Hf<sub>3</sub>Zr<sub>2</sub>S<sub>9</sub>Se (space group Cm, #8), ultrathin sheet, layer number N = 1
functional: rVV10
ionization energy: 6.33 eV

WS<sub>2</sub> (space group P6<sub>3</sub>/mmc, #194), ultrathin sheet, 2-layer stack
functional: DFT (PBE)
ionization energy: 5.12 eV
experiment: WS2 (R3m): ionisation energy 5.74 eV (film, 1 layer)

Al<sub>3</sub>PN<sub>2</sub>(1 1 0) surface (space group Cmc2<sub>1</sub>, #36), film 15.1 angstroms in thickness
functional: DFT (PBE)
ionization energy: 5.67 eV

LiPS3 (space group C2/m), (110) surface, 22.5 Å film
functional: vdW-DF2
ionization energy: 6.41 eV

BaScO<sub>2</sub>I(1 0 0) surface (space group Cmcm, #63), film 9.1 angstroms in thickness
functional: r2SCAN+D3(BJ)-ATM
ionization energy: 4.48 eV

InAl2As3 (space group P3m1), (11-20) surface, 4.1 Å film
functional: HSE06@PBE
ionization energy: 5.85 eV

Mg<sub>4</sub>I<sub>5</sub>Br<sub>3</sub>, ultrathin sheet
functional: HSE06@PBE
ionization energy: 6.92 eV

Hf<sub>2</sub>ZrS<sub>2</sub>Se<sub>4</sub> (space group Cm, #8), ultrathin sheet, layer number N = 1
functional: rev-vdW-DF2
ionization energy: 5.87 eV

ReAg<sub>2</sub>Cl<sub>6</sub> (space group R-3, #148), ultrathin sheet, 2-layer stack
functional: DFT (PBE)
ionization energy: 6.24 eV

InAs, (110) surface slab, ~9 Å thick, outermost As replaced by Sb
functional: DFT (PBE)
ionization energy: 4.44 eV

CdZnSb<sub>4</sub>(1 1 0) surface (space group F222, #22), film 6.9 angstroms in thickness
functional: DFT-LDA
ionization energy: 4.57 eV

BiSbS<sub>2</sub>Te, ultrathin sheet
functional: HSE06@PBE
ionization energy: 6.30 eV